First-principles data

Crystal  Space group  System  Method  Remark  Calculated energy gap [eV]  measured
kesterite Cu2ZnSnSe4  #82  +1% (001) biaxial strain  BEEF-vdW  -  0.00  unstrained Cu2ZnSnSe4 (tetragonal, I-4): band gap 1.0 eV
Fe3Zn  Cmmm  -  PBEsol  doubtful  0.00  -
orthorhombic Cu2InGaO4  #51  -  HSE06  -  1.91  -
tetragonal MgVGe  #129  pressurized to 4 GPa  HSE12s+SOC  -  0.00  -
trigonal GaAl2N3  #156  +1% (0001) biaxial strain  PBEsol+D3(BJ)  -  2.98  GaAl2N3 (alloy, P63mc): band gap 4.87 eV (film, optical transmittance and reflectance)
trigonal ScAl3N4  #156  +1% biaxial (0001) strain at constant perpendicular cell length  r²SCAN+rVV10  -  3.38  -
rhombohedral NaGaIn2Br6  #148  fixed NaGaIn2Cl6 cell  PBEsol  -  1.35  -
Pd3Sn  Pmmn  -  HSE06  -  0.00  -
rhombohedral AuBiS2  #166  +0.75% (0001) biaxial strain  HSE06  -  1.20  -
tetragonal BeC2  #136  -  DD-PBE0  -  2.70  -
orthorhombic CBrN  #59  pressurized to 8 GPa  PBEsol+D3(BJ)  -  3.25  -
cubic ReGa  #198  -  HSEsol  -  0.00  -
cubic LaCu4In  #216  -  r²SCAN  doubtful: the gap is so narrow that the bands may be crossed or inverted  0.13  -
Mo2Si  I4/mmm  -  HISS  -  0.00  -
trigonal RhIr2  #164  -  HSE06  -  0.00  -
tetragonal CeY3Ag2  #123  -  PBEsol+SOC  -  0.00  -
tetragonal KCsAl2Si2  #99  -  LDA  -  0.00  -
hexagonal Ti2Zn  #194  fixed Ti2Al cell  HISS  -  0.00  -
gamma-Ge3N4  Fd-3m  +2% uniaxial strain along [001], other dimensions held  GW (G₀W₀@HSE06)  -  3.43  -
MgZn2Se2Te  Cm  -  evGW0@r²SCAN  -  3.00  -
Y2HfTi3Ir4  C222  -0.8% uniaxial strain along [100]  HSE06  -  0.00  -
monoclinic Sr2Pd2SbAs  #12  -  HSE06  -  0.00  -
rhombohedral In4GaP5  #160  -  HISS  -  1.64  Ga0.2In0.8P (alloy, F-43m): band gap 1.54 eV (single crystal, 300 K, direct, absorption)
tetragonal Sr3Sc2O5S  #123  +2.25% biaxial (001) strain at constant perpendicular cell length  AM05  -  3.26  -
rhombohedral Ba2AuO2Cl  #166  -1% (11-20) biaxial strain  PBEsol  -  2.17  -
Cu3AsS4  I-42m  +1% uniaxial strain along [100]  HSE03  doubtful  0.94  unstrained Cu3AsS4 (I-42m): band gap 1.2 eV
monoclinic Ag2In2Zr2Te5Se  #6  -  HSE12  -  0.46  -
rhombohedral CdHgS2  #160  -  r²SCANh  -  1.06  -
trigonal Fe9AlZn2  #164  -  PBEsol+SOC  -  0.00  -
Cd2HgSe3  Cc  -  revPBE0  -  1.62  -
rhombohedral YSc3O6  #148  -  HSE06  -  5.92  -
cubic Ba2IrZnO6  #225  -  PBEsol+SOC  not the ground state  0.00  -